Q: What does HSE06@PBE give for the (001) surface of rock-salt CaO [Fm-3m] (9.6 Å film)?
A: The calculated Eg^dir is 4.292 eV.
As measured, bulk CaO (Fm-3m) has a smallest direct gap of 7.08 eV (assigned to Γ though others put the least direct gap at X, at an unstated temperature).

Task: estimate the HSE06@PBE result for α-LiFeO2-type lithium indate.
Answer: calculated Eg^dir 4.012 eV

Task: estimate the HSE06@PBE result for a diamond cubic elemental silicon(0 0 1) slab (4.1 Å film with H-terminated surfaces).
Answer: calculated Eg^dir 3.355 eV
Measurements on bulk Si (diamond, Fd-3m) find a smallest direct gap of 3.4 eV (approximate).

Q: What does PBE0@PBE give for a tetragonal MgZnO2(1 1 0) slab [P4/mmm] (t_film = 6.4 Å)?
A: The calculated Eg^dir is 4.713 eV.
Experiment gives MgZnO2 (alloy, P63mc) a band gap of 4.5 eV (film).

Q: What does PBE+D3 give for a rhombohedral Zn5S3Se2(11-20) slab [R3m] (t_film = 3.9 Å)?
A: The calculated Eg^dir is 3.368 eV.

Q: What does rSCAN give for alpha-Bi2O3 [P21/c]?
A: The calculated Eg^dir is 2.770 eV.
Experiment gives Bi2O3 (β, tetragonal, P-421c) a band gap of 2.58 eV.

Task: estimate the r2SCAN result for a tetragonal SiGeO4(1 1 0) slab [I41md] (t_film = 6.5 Å).
Answer: calculated Eg^dir 3.724 eV

Task: estimate the PBEsol result for the (11-20) surface of rhombohedral YAlO3 (yttrium monoaluminate) [R-3c] (t_film = 7.9 Å).
Answer: calculated Eg^dir 3.951 eV